Formula; Symmetry; System; experiment; Functional; Remark; Result
D03-ordered triiron aluminide; -; -; saturation moment per atom 1.3 μB; RPBE; -; total magnetic moment per atom 1.56 μ_B/atom
LaAuSb2; P4/nmm; -; volume 25.66 Å³/atom (diffraction); PBEsol, at 300 K with vibrations, on the crystal relaxed again in that; -; volume per atom 25.7 Å³ per atom
rock salt ytterbium monosulfide; -; -; formation enthalpy -97.9 kcal/mol (298 K); r2SCAN+rVV10; -; E_form -2.51 eV per atom
wolframite-type nickel tungstate; -; -; static permittivity 19.7 (298 K, epsilon33 component, 5-500 kHz); PBEsol+U; on the crystal relaxed again in that, with a U of 6.2 eV on Ni and 6.2 eV on W; static k value 15.3
rock salt tantalum carbide; -; -; a = 4.454 Å (NaCl type, powder, 300 K, X-ray diffraction); B3LYP; -; lattice parameter a 4.490 Å
wurtzite copper hydride; -; -; bulk modulus 72.5 GPa (298 K, DAC XRD compression); PBE; -; compression modulus 110 GPa
Cs2MgGe3Se8; P212121; -; volume 30.95 Å³/atom (293 K, diffraction); r2SCAN0; -; volume per atom 32.6 Å³ per atom
BaSn5; P6/mmm; -; a = 5.368, c = 7.097 Å (hexagonal, AlB2-derived variant, 300 K, powder x-ray diffraction with Si internal standard); rVV10; -; "lattice parameter a 5.485 Å; cell parameter along the c axis 7.242 Å"
ZrSiO4; I41/amd; -; static permittivity 12 (tetragonal); LDA; -; static k value 12.1
silicon pyrophosphate (SiP2O7); Pa-3; -; -; r2SCAN; the highest of several; Γ-point LO phonon wavenumber 1346 1/cm
hafnium indium carbide MAX phase; -; -; -; r2SCAN; -; volume per atom 17.6 Å³ per atom
Li2In2SiSe6; Cc; using the r2SCAN-rVV10 relaxed structure; band gap 2.54 eV (powder); PBE0; -; calculated minimum direct energy gap 3.12 eV
Ag2MoI4O14; C2/c; -; -; PBE; -; "lattice parameter a 12.722 Å; lattice parameter b 5.898 Å; cell parameter along the c axis 17.789 Å; ∠(a, c) 98.25 deg"
BIBO (bismuth triborate); -; -; -; r2SCAN+D4; -; E_form -2.32 eV per atom
zinc blende beryllium selenide; -; -; -; r2SCAN+D3; -; volume per atom 16.9 Å³ per atom
alpha-tellurium dioxide; P41212; -; refractive index 2.26 (at 633 nm), size of the birefringence 0.16 (paratellurite, single crystal, at 589 nm); PBEsol; of the electrons alone, at long wavelengths; "optical index n 2.46; optical birefringence 0.168"
marcasite-type ruthenium diphosphide; Pnnm; -; -; HSE06; -; calculated minimum direct energy gap 1.81 eV
alpha-iron tetraphosphide; -; -; -; optB86b-vdW; -; "lattice parameter a 4.615 Å; lattice parameter b 13.671 Å; cell parameter along the c axis 7.001 Å; ∠(a, c) 101.55 deg"
CuNb3O8; P21/c; geometry optimized with r2SCAN; smallest direct gap 1.45 eV (powder, optical absorption edge); HLE17; -; calculated minimum direct energy gap 0.91 eV
orthorhombic Ba2SiO4; Pnma; -; volume 15.84 Å³/atom (diffraction); SCAN; -; volume per atom 15.9 Å³ per atom
rhombohedral tetracesium lead hexabromide; -; -; volume 42.74 Å³/atom (293 K, diffraction); r2SCAN; -; volume per atom 43.8 Å³ per atom
ZnSnSb2; I-42d; -; -; BLYP; -; volume per atom 35.0 Å³ per atom
ScNi2; Fd-3m; -; formation enthalpy -129 kJ/mol, or -0.4457 eV/atom (powder, direct synthesis calorimetry); r2SCANh; -; E_form -0.45 eV per atom
D022 VPt3; -; -; volume 14.58 Å³/atom (diffraction); HSE06; -; volume per atom 14.9 Å³ per atom
double perovskite barium zinc tungstate; -; -; -; r2SCAN; -; E_form -2.67 eV per atom
thorium monosilicide (ThSi); Pnma; -; formation enthalpy -30.6 kcal/mol (298 K); vdW-DF2; -; E_form -0.51 eV per atom
orthorhombic antimony selenide; Pnma; -; volume 27.09 Å³/atom (diffraction); r2SCAN0; -; volume per atom 29.5 Å³ per atom
barium manganite (BaMnO3); P63mc; structure optimized with r2SCAN+U; -; r2SCANh; -; calculated bandgap 3.61 eV
HoIr2; Fd-3m; -; a = 7.503 Å (diffraction); r2SCAN+D4; -; lattice parameter a 7.487 Å
SrCu2O2; I41/amd; -; a = 5.48 Å (single crystal, X-ray diffraction); r2SCAN; -; "lattice parameter a 5.460 Å; cell parameter along the c axis 9.815 Å"
rhombohedral lanthanum aluminate; R-3c; -; volume 11.05 Å³/atom (diffraction); r2SCAN+rVV10; -; volume per atom 10.8 Å³ per atom
CaC2-type lanthanum dicarbide; -; -; a = 3.934, c = 6.572 Å (CaC2 type, 297 K, neutron diffraction); r2SCAN; -; "lattice parameter a 3.952 Å; cell parameter along the c axis 6.575 Å"